DFT results

Crystal; Symmetry; System; observed; Method; Result
MgS; Pm-3n, No. 223; -; MgS (Fm-3m): formation enthalpy = -345 kJ/mol (298 K, thermochemical tables); r²SCAN; E_f -1.55 eV atom⁻¹
Mn2OF2; C2/c, No. 15; -; -; r²SCAN+U; "largest local moment 4.08 Bohr magnetons; μ_0M_s 0.00 T; lowest energy among non-FM spin configurations, referenced to FM -60 meV per magnetic atom"
Cs5CuAs2; R-3m, No. 166; -; -; HSE06, on r²SCAN+rVV10's cells; HSE06 bandgap pressure coefficient dE_g/dP -71.6 meV per GPa
CuSe6Cl2; P-1; -; -; r²SCAN+rVV10; "largest local moment 0.43 Bohr magnetons; μ_0M_s 0.00 T; lowest energy among non-FM spin configurations, referenced to FM -10 meV per magnetic atom"
K2TcCl6; Fm-3m, No. 225; -; -; HSE06+D3; "largest local moment 2.10 Bohr magnetons; μ_0M_s 0.00 T; lowest energy among non-FM spin configurations, referenced to FM -10 meV per magnetic atom"
K3NiOTe; P21/m, No. 11; -; -; r²SCAN; "largest local moment 0.66 Bohr magnetons; μ_0M_s 0.00 T; lowest energy among non-FM spin configurations, referenced to FM -6 meV per magnetic atom"
YSeS; P21/c, No. 14; -; -; r²SCAN; "D_calc 5.07 g cm⁻³; signed distance to the hull of all other phases (positive above) 76 meV atom⁻¹; cohesive energy of the solid 5.07 eV atom⁻¹"
Cs2MoO4; C2/m, No. 12; -; Cs2MoO4 (Pnma): volume = 23.15 Å³/atom (diffraction); GGA-PBE; average volume per atom 24.4 Å3/atom
BeMn(OH)4; P21, No. 4; -; -; GGA-PBE; "largest local moment 3.96 Bohr magnetons; μ_0M_s 0.00 T; lowest energy among non-FM spin configurations, referenced to FM -4 meV per magnetic atom"
Ca4PtAu2Cd; P4/mmm; -; -; r²SCAN; calculated energy gap 0.00 eV
SrCm2HfO6; P21, No. 4; -; -; r²SCAN; average volume per atom 14.7 Å3/atom
AlPO4; R-3; -; AlPO4 (P3121): volume = 12.89 Å³/atom (diffraction); r²SCAN+rVV10; average volume per atom 14.6 Å3/atom
BeAl2S4; Pnma, No. 62; -; -; r²SCANh; calculated energy gap 3.61 eV
Ti7B10C2; R-3m; -; -; r²SCAN; "D_calc 4.61 g cm⁻³; cohesive energy of the solid 6.87 eV atom⁻¹; total DOS at the Fermi energy 0.142 per eV per atom"
Cs2MgCdBr6; Fm-3m, No. 225; -; -; r²SCAN+rVV10; "D_calc 4.60 g cm⁻³; signed distance to the hull of all other phases (positive above) 26 meV atom⁻¹; cohesive energy of the solid 3.04 eV atom⁻¹"
KPtTe2; C2/m, No. 12; -; -; GGA-PBE; total magnetic moment per atom 0.00 μB per atom
trirutile-type Li2MoF6; -; -; -; r²SCAN; "largest local moment 1.08 Bohr magnetons; μ_0M_s 0.23 T; lowest energy among non-FM spin configurations, referenced to FM 0.0 meV per magnetic atom"
CaAl2Se4; R-3m, No. 166; -; -; HSEsol; total magnetic moment per atom 0.00 μB per atom
alpha-KYW2O8; -; -; -; r²SCAN; total magnetic moment per atom 0.00 μB per atom
BaCaMn2Ge2; P4/nmm, No. 129; -; -; r²SCAN; E_f -0.57 eV atom⁻¹
ThHfPt2; P21/m, No. 11; no spin; -; r²SCAN; average volume per atom 21.5 Å3/atom
Nb5VN10; Cm, No. 8; -; -; r²SCAN; total magnetic moment per atom 0.00 μB per atom
Ca6NiP4; P63mc, No. 186; -; -; r²SCAN; total magnetic moment per atom 0.00 μB per atom
SrFe2O2S2; P-3m1, No. 164; -; -; r²SCAN; "D_calc 3.67 g cm⁻³; signed distance to the hull of all other phases (positive above) 98 meV atom⁻¹; cohesive energy of the solid 4.79 eV atom⁻¹"
Y4FeGa12; Im-3m, No. 229; -; -; r²SCAN; "largest local moment 2.38 Bohr magnetons; μ_0M_s 0.07 T; abs((N_↑ − N_↓)/(N_↑ + N_↓)) at EF 38 %; lowest energy among non-FM spin configurations, referenced to FM 39 meV per magnetic atom"
K2Pb2Se3; C2/c; -; -; HSE; calculated smallest direct gap 1.98 eV
YRuO4; P2/c, No. 13; -; -; r²SCAN; E_f -2.28 eV atom⁻¹
K2NiPdF6; P4/mmm, No. 123; -; -; r²SCAN linear response, mean field; mean-field Néel temperature T_N from linear-response theory 899 K
K2AlF5; P4/mmm, No. 123; -; K2AlF5 (K2AlF5-2, orthorhombic Pbcn): density = 2.959 g/cm³ (single crystal, 293 K, X-ray density, single-crystal X-ray diffraction); r²SCAN; "D_calc 2.59 g cm⁻³; cohesive energy of the solid 4.73 eV atom⁻¹"
K2Fe7O10; P31m, No. 157; -; -; the learned potential PET-OMATPES, at its own relaxed structure and not DFT's; "equilibrium volume predicted by a machine-learned interatomic potential 13.70 Å3/atom; formation energy from a machine learning potential at its own optimized geometries -1.445 eV atom⁻¹; energy relative to competing phases from a machine-learning potential at its own optimized geometries 110 meV atom⁻¹"
Co6OF11; Amm2, No. 38; -; -; r²SCAN+U; "largest local moment 2.81 Bohr magnetons; μ_0M_s 0.06 T; lowest energy among non-FM spin configurations, referenced to FM -40 meV per magnetic atom"
Re2Si; I4/mmm; -; -; GGA-PBE; total magnetic moment per atom 0.00 μB per atom